DFT results

## LaGa6 (#221)
PET-MAD-S 1.6 (machine-learned potential) results
volume: 28 Å³ per atom

## Nb, at p = 5 GPa
r2SCAN meta-GGA results
density of states within about 0.2 eV of the Fermi level: 1.410 states/eV per atom
mean Fermi velocity: 6.027 10⁵ m/s

## Ag2In2Bi (Cm)
PET-OMAD-S (machine-learned potential) results
remark: doubtful: it relaxed to a cell whose proportions differ from the given one's by over 8%; without LO-TO splitting
highest zone-center phonon: 127 cm⁻¹

## Ge3As4 (I-43d)
rSCAN results
remark: doubtful: it includes the strain energy of another functional's geometry
energy relative to the P63/m structure: -44.21 meV/atom

## quartz-type GaPO4, +3.6% biaxial strain in (0001), no Poisson relaxation
HSE06@PBE results
calculated band gap: 6.6 eV
observed: unstrained GaPO4 (P3121): band gap 7.1 eV

## Co3TlN (#221), AFM, alternating (111) planes
vdW-DF results
magnetic moment: 0.0 μB per atom

## MnHgTe2 (#160)
LAK results
remark: not the ground state
largest spin moment on one atom: 4.387 μB

## ZrN (#194), biaxial ε_∥ = +0.8%, (0001) plane
PET-OMAD-S (machine-learned potential) results
remark: without LO-TO splitting
highest zone-center phonon: 631 cm⁻¹

## Zr2CN (#123), +1.5% uniaxial strain parallel to [100]
GGA-PBEsol results
lowest optical phonon at the zone centre (negative if imaginary): 212.4 cm⁻¹

## ZnSnO3 (#12), -1.5% uniaxial strain parallel to [001]
DFT-LDA results
volume: 12 Å³ per atom

## Zr2GeSiO8 (#82), +1.6% uniaxial strain parallel to [100]
HSE06@PBE results
calculated band gap: 5.9 eV

## Ga5Al2P2As5 (#160), +3% uniaxial strain parallel to [1-100]
RPBE results
calculated smallest direct gap: 0.535 eV

## NbMo (#35), biaxial ε_∥ = -1%, (001) plane
PET-OMAD-S (machine-learned potential) results
energy relative to the unstrained cell: 2.647 meV/atom
mean in-plane stress, positive in tension: -2.606 GPa

## GaAl5As6 (#25)
r2SCAN meta-GGA results
calculated band gap: 1.8 eV

## VS2, sheet, +1.6% biaxial strain in its plane
DFT-LDA results
density of states within about 0.2 eV of the Fermi level: 0.774 states/eV per atom
energy relative to the unstrained cell: 5.001 meV/atom
mean in-plane stress, positive in tension: 1.791 N/m

## NbZr2GeO8 (#25)
GGA-PBEsol results
density: 6.106 g/cm³
mean distance to the nearest neighbour: 2.003 Å
lattice constant a: 3.506 Å
lattice constant b: 3.546 Å
lattice constant c: 10.41 Å
mean distance from the Nb site to its 4 nearest neighbours: 1.981 Å

## CsRbSn2Br6 (#123), biaxial ε_∥ = +2%, (100) plane
HSE06@PBE results
calculated band gap: 1.1 eV

## FeCoNi (P3m1)
SCAN results
density of states within about 0.2 eV of the Fermi level: 0.998 states/eV per atom
mean Fermi velocity: 3.006 10⁵ m/s
spin polarisation near the Fermi level: -72.72 %
largest spin moment on one atom: 2.753 μB

## TaNbP2 (#44)
GGA-PBE results
remark: without LO-TO splitting
highest zone-center phonon: 391 cm⁻¹

## NiAs-type TiSb, +1% uniaxial strain parallel to [0001]
GGA-PBEsol results
volume: 21 Å³ per atom
observed: unstrained TiSb (P63/mmc): volume 22.91 Å³/atom (diffraction)

## WMoSe4 (#31)
r2SCAN meta-GGA results
remark: doubtful: it includes the strain energy of another functional's geometry
formation energy: -0.6 eV per atom

## rosiaite (PbSb2O6), biaxial ε_∥ = +0.8%, (10-10) plane
HSE06@PBE results
calculated smallest direct gap: 3.675 eV

## SiGe (#187), +2% uniaxial strain parallel to [11-20]
Tersoff (force field) results
remark: without LO-TO splitting
highest zone-center phonon: 499 cm⁻¹
observed: Si0.5Ge0.5 (diamond-type random alloy, Fd-3m): highest zone-centre phonon 490 cm⁻¹ (film, 300 K, Raman scattering)

## Eu3O2S (#164)
HSEsol results
magnetic moment: 3.5 μB per atom